First-principles data

formula	space group	case	method	result	measured
AlFe3Sc2	P63/mmc, #194	-	r2SCAN	ρ_calc 5.15 g/cm³; energy above the lowest-energy combination of other phases 10 meV atom⁻¹; cohesive energy per atom 4.53 eV per atom; Fermi-level density of states 0.67 per eV per atom	-
MnNi6Al	Fm-3m	(110) surface	r2SCAN	surface energy 2.4 J/m²	-
Al2Sr2SiO7	P21, #4	-	r2SCAN	E_f -3.3 eV per atom	Al2Sr2SiO7 (P-421m): formation enthalpy -941.83 kcal/mol (298 K)
InPd4Si	Pnma, #62	(001) surface	PBEsol	surface energy 1.4 J/m²	-
Zr2ScN2	Immm, #71	-	r2SCAN	ρ_calc 5.84 g/cm³; energy above the lowest-energy combination of other phases 107 meV atom⁻¹; cohesive energy per atom 6.60 eV per atom; Fermi-level density of states 0.57 per eV per atom	-
Ga5Y3O12 garnet	-	-	G0W0 from r2SCAN, before the exciton	one-shot GW bandgap before subtracting the exciton binding energy 6.04 eV	-
Co2Sc2O3Se2	Immm	-	r2SCAN	shear modulus 47 GPa; Young's modulus E 124 GPa	-
Ga3Ti5O	P63/mcm, #193	-	r2SCAN	compression modulus 144 GPa	-
AuCu3-type Sn3Y	Pm-3m, #221	-	r2SCAN	average volume per atom 26 Å^3/atom	-
SrWN3	P1	-	G0W0 from r2SCAN, before the exciton	one-shot GW bandgap before subtracting the exciton binding energy 1.99 eV	-
ZrHf2Si2	Pmc21, #26	-	r2SCAN	E_f -0.9 eV per atom	-
cubic ZrMnF6	-	-	r2SCAN	E_f -3.6 eV per atom	-
Cr3Si-type OsMo3	-	-	OFR2	E_f 0.0 eV per atom	-
CdRh2Fe	Fm-3m, #225	-	r2SCAN	ρ_calc 10.51 g/cm³; energy above the lowest-energy combination of other phases 91 meV atom⁻¹; cohesive energy per atom 4.30 eV per atom; Fermi-level density of states 0.34 per eV per atom	-
GaSr2SbS5	Pnma, #62	-	r2SCAN+rVV10	average volume per atom 25 Å^3/atom	-
Ba2Pb	Pnma	-	r2SCAN	ρ_calc 5.88 g/cm³; energy above the lowest-energy combination of other phases -90 meV atom⁻¹; cohesive energy per atom 3.04 eV per atom	-
RbBS3	P21/c, #14	-	r2SCAN	E_f -0.8 eV per atom	-
Ti2CaO4	Cmcm, #63	-	PBEsol	average volume per atom 10 Å^3/atom	volume 10.87 Å³/atom (diffraction)
ThPS	P4/nmm, #129	-	r2SCAN	shear modulus 52 GPa; Young's modulus E 133 GPa	-
spinel Cr2MnO4	-	transition: Curie	HSE06 fit to orders	Curie-Weiss temperature from HSE06 energy mapping -212 K	Curie-Weiss temperature -462 K (in a hyperbolic fit for a ferrimagnet, from the magnetic susceptibility, on a polycrystal)
BiNa3O4	P2/c, #13	-	r2SCAN	E_f -1.5 eV per atom	formation enthalpy -288 kcal/mol, or -1.56 eV/atom (298 K)
Zr4MnCa3F24	Pm-3m, #221	-	r2SCAN	ρ_calc 2.74 g/cm³; energy above the lowest-energy combination of other phases 40 meV atom⁻¹; cohesive energy per atom 5.63 eV per atom	-
Si2TeSe	R-3m	-	HSE06	calculated bandgap energy 0.0 eV	-
Sb2Se2S	R-3m, #166	(0001) surface	r2SCAN+rVV10	VBM depth below vacuum 5.4 eV	-